## YNi5Ge3 (space group Cmcm)
DFT (r2SCAN) results
magnetization M: 0.00 μB per atom

## BiInGd (space group Cmcm)
DFT (r2SCAN) results
site magnetic moment (max.): 7.08 μB
magnetisation μ0M: 0.00 T
spin polarization ratio at the Fermi energy (absolute value): 0.0 %
energetic preference for ferromagnetism over the lowest-lying alternative ordering: -5 meV per magnetic atom

## In2CuCa (space group Cmcm)
DFT (r2SCAN) results
enthalpy of formation: -0.41 eV/atom

## AgRhSr2 (space group Fm-3m)
DFT (r2SCAN) results
mass per unit volume: 6.18 g/cc
cohesive energy: 3.13 eV/atom
density of states at the Fermi level: 0.194 per eV per atom

## iron(III) tellurate (space group Cm)
r2SCAN+rVV10 results
site magnetic moment (max.): 3.79 μB
magnetisation μ0M: 0.00 T
energetic preference for ferromagnetism over the lowest-lying alternative ordering: -254 meV per magnetic atom
lab value: Fe2TeO6 (P42/mnm): ordered moment 4.19 μB (for Fe, 4.2 K)

## Mg3BaSe4 (space group P-3m1)
DFT (r2SCAN) results
remark: the crystal is unstable
reaction energy ΔE_rxn for decomposition releasing Se(s): 2.60 eV per Se atom

## Mo2MnO4 (space group Fd-3m)
r2SCAN+U results
enthalpy of formation: -1.98 eV/atom

## Mn2GeRuO6 (space group R3), start: HSE06
spin-polarised G0W0 from HSE06 results
HSE06+G0W0 offset of the lowest empty d level above the conduction band minimum: 0.00 eV

## Mn2KSe3 (space group C2/m)
hybrid DFT (HSE06) results
computed bandgap: 2.26 eV

## Mn2NaO4 (space group C2/m)
DFT (PBE) results
mass per unit volume: 4.09 g/cc
cohesive energy: 4.78 eV/atom
density of states at the Fermi level: 0.52 per eV per atom

## Ag2LiPS4 (space group I-42m)
DFT (r2SCAN) results
mean atomic volume: 21.3 Å³/atom

## CsCl-type nickel monoaluminide
DFT (r2SCAN) results
enthalpy of formation: -0.68 eV/atom
lab value: formation enthalpy -120 kJ/mol (thermochemical measurement)

## IrPtRbF6 (space group Pmmm)
DFT (r2SCAN) results
enthalpy of formation: -1.59 eV/atom

## Ag5H2F12 (space group P2_1/c)
DFT (r2SCAN) results
mass per unit volume: 5.27 g/cc
energy above the convex hull of competing phases: 12 meV atom⁻¹
cohesive energy: 2.94 eV/atom

## TiCaLi2O4 (space group I-42m)
hybrid DFT (HSE06) results
magnetization M: 0.00 μB per atom

## Ti2Fe2Li4O9 (space group Cmmm), compare: mixture
PBEsol against the same mixture results
PBEsol energy relative to the mixture of competing phases: 68 meV atom⁻¹

## Zr4NiS8 (space group C2/m)
DFT (r2SCAN) results
mass per unit volume: 4.26 g/cc
energy above the convex hull of competing phases: 50 meV atom⁻¹
cohesive energy: 5.55 eV/atom
density of states at the Fermi level: 0.31 per eV per atom

## Na2InSbS4 (space group C2)
DFT (r2SCAN) results
magnetization M: 0.00 μB per atom

## CdFe2Se4 (space group I-4)
r2SCAN+rVV10 results
mass per unit volume: 5.13 g/cc
cohesive energy: 3.57 eV/atom

## GaCuHf (space group P6_3/mmc)
DFT (r2SCAN) results
bulk modulus B: 141 GPa

## WLaBaRbO6 (space group F-43m)
hybrid DFT (HSE06) results
computed smallest direct band-gap energy Eg,dir: 3.97 eV

## InAu5Y2 (space group P4/mmm)
DFT (r2SCAN) results
enthalpy of formation: -0.73 eV/atom

## C3N3Cl3 (space group C2/c)
r2SCAN+D4 results
mass per unit volume: 1.99 g/cc
energy above the convex hull of competing phases: 102 meV atom⁻¹

## RuRe2B2 (space group P6_3/mmc)
DFT (r2SCAN) results
G-modulus: 223 GPa
modulus of elasticity: 552 GPa